Calculated properties

ZrCrN2 (zirconium chromium nitride) (P4/mmm, No. 123) was studied in PET-OMat-S (machine-learned potential), where its lowest Γ-point phonon frequency excluding acoustic modes (imaginary reported as negative) equals 130.4 cm-1.
In experiments on Ru (P63/mmc), the volume is 13.55 Å³/atom (diffraction). face-centered cubic Ru was studied in AM05, where its average volume per atom equals 13.3 Å^3/atom.
AgCu2Al3O6 (C2/m) was studied in PBE, where its hole effective mass (harmonic mean over directions) equals 1.432 m_0.
Within PBEsol, Ge3Si (R3m) is found to have an average volume per atom of 22.2 Å^3/atom.
Within PBE+D3(BJ), PbZnO2 (P4/nmm) (+2% biaxial strain in the (001) plane) is found to have an average volume per atom of 18.4 Å^3/atom.
A nanosheet of SnSe2 (tin selenide) (in-plane strain: -1.2%, biaxial) was studied in HSE06@PBE, where its computed E_g equals 1.35 eV.
Within PBE, the Ti-Nb-Ru compound TiNb3Ru4 (Cmmm, No. 65) (uniaxially strained by +2% along [100]) is found to have a maximum first-shell Nb–neighbour separation r_max of 3.424 Å and an average lateral strain of -0.680 %.
In3BAs4 (Pm, No. 6) was studied in PBE, where its E_f equals 0.02 eV atom⁻¹.
YScAlN3 (yttrium scandium aluminum nitride) (P3m1, No. 156) (uniaxially strained by +1.6% along [1-100]) was studied in LDA (remark: doubtful), where its conduction-band effective mass equals 0.28 m_0.
K2TaNbO6 (potassium tantalum niobium oxide) (P4/mmm, No. 123) (under biaxial strain of +1% in the (001) plane) was studied in PBEsol, where its average volume per atom equals 12.9 Å^3/atom.
YAlN2 (yttrium aluminum nitride) (P4/mmm, No. 123) was studied in LAK, where its conduction-band effective mass equals 0.13 m_0.
ordered MnTe0.5Se0.5 (P3m1, No. 156) (antiferromagnetic order between adjacent (11-20) planes) was studied in PBE (remark: doubtful: it includes the strain energy of another functional's geometry), where its energy difference ΔE with respect to the ferromagnetically initialised state equals -189.1 meV per Mn atom.
In2GaAlAs4 (indium gallium aluminum arsenide) (Cm, No. 8) (lattice parameters set to In2GaAlP4 values) was studied in r²SCAN (remark: without LO-TO splitting), where its highest phonon wavenumber at q = 0 (without LO–TO splitting) equals 405 cm-1.
Ba3ZrTi2O9 (barium zirconium titanium oxide) (Cmmm, No. 65) (uniaxially strained by -0.8% along [100]) was studied in PBE, where its strain energy equals 0.762 meV/atom and its uniaxial stress (tension positive) equals -2.055 GPa.
Within LDA, IrCu6Al (R-3m) is found to have an electronic density of states near the Fermi level (within about 0.2 eV) of 0.497 states/eV per atom.
Within PBEsol, B2 MgAg (Pm-3m) (+3% biaxial strain in the (001) plane) is found to have an electronic density of states near the Fermi level (within about 0.2 eV) of 0.293 states/eV per atom and an average Fermi velocity of 12.45 10⁵ m/s.